orthorhombic BaSrRu2O6 (No. 44), +1.5% strain along [001], no Poisson relaxation
functional: MS-PBEl
net spin moment: 0.4 μ_B/atom

triclinic Co2NiCu4 (No. 1)
functional: GGA-PBEsol
net spin moment: 0.5 μ_B/atom

cubic Ba2FePtO6 (No. 225), biaxial ε_∥ = +1.6%, (110) plane
functional: GGA-PBEsol
net spin moment: 0.5 μ_B/atom

CeIr3B (Pm-3m)
functional: LDA
net spin moment: 0.0 μ_B/atom

TaTi2O6 (P312)
functional: TPSS
net spin moment: 0.1 μ_B/atom

V4CrCo3 (P4/mmm), +2% biaxial strain in the (001) plane
functional: mBEEF
net spin moment: 0.7 μ_B/atom

rhombohedral NiCr2TiO6 (No. 146)
functional: PBEsol+U
net spin moment: 0.4 μ_B/atom

orthorhombic SrCuCd2F8 (No. 65)
functional: GGA-PBEsol
net spin moment: 0.1 μ_B/atom

tetragonal Ca4Mn4P4CN3 (No. 107)
functional: GGA-PBEsol
net spin moment: 0.3 μ_B/atom

trigonal CoAuAgSn2 (No. 156), FM
functional: SOGGA
net spin moment: 0.0 μ_B/atom

trigonal Sn3VSe3Te5 (No. 156)
functional: BEEF-vdW
net spin moment: 0.1 μ_B/atom

USbTe (P4/nmm)
functional: rVV10+SOC
net spin moment: 0.7 μ_B/atom
measured: saturation moment per atom = 0.64 μB (5 K, spontaneous moment from easy-axis magnetisation)

orthorhombic Y2Ir2Co (No. 71), external pressure of 15 GPa
functional: PBEsol+SOC
net spin moment: 0.2 μ_B/atom

tetragonal CoRh2Pd2 (No. 139), fixed CoPt2Pd2 cell
functional: r²SCAN
net spin moment: 1.0 μ_B/atom

tetragonal MnFe5Al6 (No. 123), sheared by +1.12% between the [110] and [001] axes
functional: rMS-RPBEl
net spin moment: 0.4 μ_B/atom

monoclinic Zr2CrWN4 (No. 12)
functional: GGA-PBEsol
net spin moment: 0.3 μ_B/atom